DFT results

formula	symmetry	system	method	remark	result	observed
YScAl2N4	P2/m	-1.5% biaxial strain in the (001) plane, other dimensions held	r²SCAN	-	computed VBM–CBM gap 0.94 eV	-
WO2	I41/amd	-	AM05	-	average DOS within approximately ±0.2 eV of the Fermi level 0.286 states/eV per atom	-
In2SbBr	P-6m2	-	rev-vdW-DF2	-	average DOS within approximately ±0.2 eV of the Fermi level 0.291 states/eV per atom	-
ScGe2SbS5	P3m1	-	DFT-LDA	-	directionally averaged hole effective mass (harmonic mean) 0.411 mₑ	-
B1 PbS	-	R3m starting geometry	GGA-PBE	-	incompressibility 51 GPa	bulk modulus = 58.6 GPa (galena, single crystal, 298 K, adiabatic)
Ag3AsSe3	R3c	-	GGA-PBEsol	-	volume 22.2 A^3/atom	volume = 23.06 Å³/atom (diffraction)
cubic Mn3Ga	Fm-3m	ferromagnetic	GGA-PBEsol	-	net magnetization 0.74 Bohr magnetons per atom	Mn3Ga (cubic D0_3, Fm-3m): saturation moment per atom = 0.133 μB (film, 300 K, on V-buffered MgO, possible atomic disorder)
ZrC	P63/mmc	relaxed from the NiAs structure type	revPBE	doubtful: it includes the strain energy of another functional's geometry	energy relative to the rock-salt phase 543.2 meV per atom	-
Ta4CN	P312	+1.6% biaxial strain in the (11-20) plane, other dimensions held	PET-MAD-S 1.6 (machine-learned potential)	-	E(ε) − E(0) 12.29 meV per atom; average in-plane normal stress (+ tensile, − compressive) 8.935 GPa	-
Ce2Co2AlAs	P4mm	-	RPBE	-	net magnetization 0.41 Bohr magnetons per atom	-
Nb6GaAl	Pm-3	-	PET-OMat-S (machine-learned potential)	-	E_form -0.18 eV atom⁻¹	-
Cs2GeF6	Fm-3m	-	GGA-PBEsol	-	ε(0) 6.0	-
ordered MgS0.4Se0.6	I-4m2	-	GGA-PBE	-	electron effective mass 0.22 mₑ	-
Ti3Al5	Pmmm	(001) in-plane biaxial strain of +3%, no out-of-plane cell relaxation	r²SCAN	-	average DOS within approximately ±0.2 eV of the Fermi level 0.551 states/eV per atom; E(ε) − E(0) 22.31 meV per atom; average in-plane normal stress (+ tensile, − compressive) 7.289 GPa	-
PbFe2TiO6	R3	-	r²SCAN	-	max. atomic spin moment m_s 3.952 Bohr magnetons	-
CoFe3B4	Pm	-3.6% equibiaxial strain in (010)	GGA-PBE	-	volume 7.7 A^3/atom	-
ScInGaN3	Cm	-	DFT-LDA	-	E_form -0.96 eV atom⁻¹	-
WRuCuAl	Pmmm	P = 2.5 GPa	r²SCAN	-	unit-cell parameter a 2.961 angstrom; b 4.301 angstrom; c-axis lattice parameter 4.335 angstrom; crystallographic density D_x 11.29 g/cm^3; average nearest-neighbor distance ⟨d_NN⟩ 2.611 angstrom; distance from aluminum to the closest atom in its first coordination shell 2.611 angstrom	-
HfSn5O6	P-6	-	GGA-PBEsol	-	E_form -1.47 eV atom⁻¹	-
Sb	I41/amd	-	WC	-	average DOS within approximately ±0.4 eV of the Fermi level 0.544 states/eV per atom	-
HfVN2	P-6m2	-	GGA-PBEsol	-	E_form -1.37 eV atom⁻¹	-
PtCu2Al	R-3m	-	PET-OMat-S (machine-learned potential)	-	E_form -0.45 eV atom⁻¹	-
TaCrN2	Imm2	-	AM05	doubtful: it includes the strain energy of another functional's geometry	E_form -0.88 eV atom⁻¹	-
Mg2ZnS3	P-3m1	-	SevenNet-0 (machine-learned potential)	-	lowest zone-centre optic mode frequency (negative when imaginary) 78.12 1/cm	-
MgGe2HfO5	P3m1	-	r2SCAN+rVV10	-	volume 15.0 A^3/atom	-
ordered Mg0.2Zn0.8O	Cm	-	MACE-MPA-0 (machine-learned potential)	-	incompressibility 127 GPa	-
AgNiAsBr	R3m	P = 4.5 GPa	MACE-MPA-0 (machine-learned potential)	-	volume 19.3 A^3/atom	-
Bi2RuFeO6	C2/m	P = 4.5 GPa	HSE03	-	max. atomic spin moment m_s 4.176 Bohr magnetons	-
stannite Cu2ZnSnS4	-	-	PET-OMAD-S (machine-learned potential)	-	volume 19.4 A^3/atom	Cu2ZnSnS4 (I-4): volume = 20.02 Å³/atom (293 K, diffraction)
MoN	P63/mmc	+0.8% equibiaxial strain in (0001)	r²SCAN	-	volume 10.1 A^3/atom	unstrained MoN (P63mc): volume = 10.01 Å³/atom (diffraction)
La3ScBr3	Pm-3m	-	GGA-PBE	-	crystallographic density D_x 4.810 g/cm^3; average nearest-neighbor distance ⟨d_NN⟩ 3.116 angstrom; unit-cell parameter a 6.233 angstrom; average distance from the Sc site to its 6 nearest neighbors 3.116 angstrom	-
NbMo3S8	Imm2	+1% equibiaxial strain in (001)	PBE+D3(BJ)	doubtful	average DOS within approximately ±0.4 eV of the Fermi level 0.242 states/eV per atom	-